Calculated properties

Calculations on tetragonal TaVO₅ (space group I4mm, No. 107) with LDA (remark: doubtful: it includes the strain energy of another functional's geometry) yield a formation energy of -2.79 eV per atom. Calculations on cubic manganese disulphide (space group Pa-3, No. 205) with GGA-PBEsol yield a density of states within about 0.4 eV of the Fermi level of 0.636 states/eV per atom, a spin polarisation near the Fermi level of -94.64 % and a largest spin moment on one atom of 1.097 μB. Experiment gives MnS2 (pyrite, Pa-3) an ordered moment of 5 μB (for Mn). Calculations on trigonal Sn₄S₇Te (space group P3m1, No. 156) (biaxial ε∥ = -1.5%, (0001) plane) with r2SCAN+D3(BJ) yield a strain normal to the (0001) plane of 0.938 %. With GGA-PBEsol, we obtain for hexagonal Fe₄MgPb (space group P-6m2, No. 187) (pressurized to 10 GPa) a density of states within about 0.2 eV of the Fermi level of 1.004 states/eV per atom, a spin polarisation near the Fermi level of -51.42 % and a largest spin moment on one atom of 2.360 μB. Calculations on orthorhombic TiGeO₄ (space group Pmn2₁, No. 31) with rigid-ion Morse (force field) yield a volume of 9.9 Å³ per atom. Calculations on orthorhombic ZrTiGe₂ (space group Amm2, No. 38) with r²SCAN yield a theoretical band gap of 0.00 eV. With GGA-PBEsol, we obtain for monoclinic Zr₃Ge₂SiN₈ (space group Pm, No. 6) (remark: doubtful) a hole mass (harmonic mean over directions) of 1.414 m_e. With GGA-PBEsol, we obtain for clinoenstatite-type magnesium metagermanate (+3.6% strain along the [001] axis, no transverse cell relaxation) a hole mass (harmonic mean over directions) of 2.086 m_e, an energy relative to the unstrained cell of 9.712 meV/atom and a uniaxial stress, positive in tension of 8.210 GPa. Calculations on Ge2SiC (space group P-4m2) with LAK yield a theoretical band gap of 0.00 eV. Calculations on orthorhombic SnGeSe₂ (space group Pmn2₁, No. 31) with PBE0@PBE yield a theoretical smallest direct gap of 1.738 eV. With HSE06@PBE, we obtain for orthorhombic zinc metasilicate (space group Ibam, No. 72) (uniaxial strain ∥ [001]: +2.4%) a theoretical band gap of 5.20 eV. With GGA-PBEsol, we obtain for rhombohedral CsTe₂Se₆ (space group R-3m, No. 166) a volume of 34.3 Å³ per atom. Calculations on orthorhombic Ga₈PAs₆Sb (space group Pmm2, No. 25) (biaxial ε∥ = +1%, (001) plane) with HSE06@PBE yield a theoretical smallest direct gap of 0.984 eV. Calculations on orthorhombic MnFe₂NiB₂ (space group Fmm2, No. 42) with GGA-PBEsol yield a longest distance from Ni to its first shell of neighbours of 2.665 Å. With MACE-MPA-0 (machine-learned potential), we obtain for monoclinic Zn₃N₂O₈ (space group P2₁/c, No. 14) a volume of 10.5 Å³ per atom. Calculations on LaGdH6 (space group R-3m) with GGA-PBE yield a volume of 9.9 Å³ per atom. Calculations on AlB3N4 (space group R3m) with GFN1-xTB (tight binding) yield a mean electron effective mass of 2.08 electron masses. Calculations on B2 SiRu (cell parameters taken from AlRu) with GGA-PBE yield a density of states within about 0.2 eV of the Fermi level of 0.154 states/eV per atom. With vdW-DF, we obtain for PdNiSi (space group P-62m) a density of states within about 0.2 eV of the Fermi level of 0.231 states/eV per atom. With HSE06, we obtain for trigonal lanthanum yttriate (space group P3m1, No. 156) (uniaxial strain ∥ [0001]: +1.5%) a theoretical smallest direct gap of 5.987 eV. With HSE06@PBE, we obtain for a sheet of SbInSe2Te (remark: doubtful) an electron affinity of 4.68 eV. Calculations on cubic NdRh₃C (space group Pm-3m, No. 221) (ε_biax = +1.5% in the (001) plane, all other strains zero) with revPBE yield an energy relative to the unstrained cell of 8.192 meV/atom and a mean in-plane stress, positive in tension of 5.492 GPa. With GGA-PBEsol, we obtain for spinel MgRh₂O₄ (uniaxial strain ∥ [001]: -1%) a theoretical smallest direct gap of 1.046 eV. Calculations on monoclinic Sc₃In₂AlN₆ (space group C2/m, No. 12) with GLLB-SC (remark: doubtful) yield a hole mass (harmonic mean over directions) of 0.544 m_e. Calculations on monoclinic CoNiSb₆ (space group C2/m, No. 12) (biaxial ε∥ = +1%, (001) plane) with GGA-PBE yield an energy relative to the unstrained cell of 2.150 meV/atom and a mean in-plane stress, positive in tension of 1.420 GPa. Calculations on monoclinic InGa₂AlP₄ (space group Pm, No. 6) with CHGNet 0.3.0 (machine-learned potential) yield a volume of 21.9 Å³ per atom. Calculations on BN (space group P-6m2) with rev-vdW-DF2 yield a volume of 5.9 Å³ per atom. In the lab, BN (F-43m) shows a volume of 5.91 Å³/atom (diffraction). Calculations on L12 lanthanum tristannide with LDA yield a bulk modulus of 69 GPa. Measurements on it find a bulk modulus of 51.5 GPa (295 K, from elastic constants of the neutron phonon dispersion). With SevenNet-0+D3(BJ) (machine-learned potential), we obtain for rhombohedral InSbSTe₂ (space group R3m, No. 160) a volume of 27.8 Å³ per atom. Calculations on orthorhombic Ag₁₂Sn₃Sb (space group Pmm2, No. 25) with MACE-MPA-0 (machine-learned potential) yield a volume of 19.6 Å³ per atom. With GGA-PBE, we obtain for triclinic sodium manganese(III) oxide (space group P-1, No. 2) (ε_biax = -3% in the (001) plane, all other strains zero) a net magnetic moment of 0.00 μB per atom. Calculations on Ga2AlAs3 (space group P3m1) (-2.4% biaxial strain in the (10-10) plane) with LDA yield a theoretical smallest direct gap of 0.802 eV.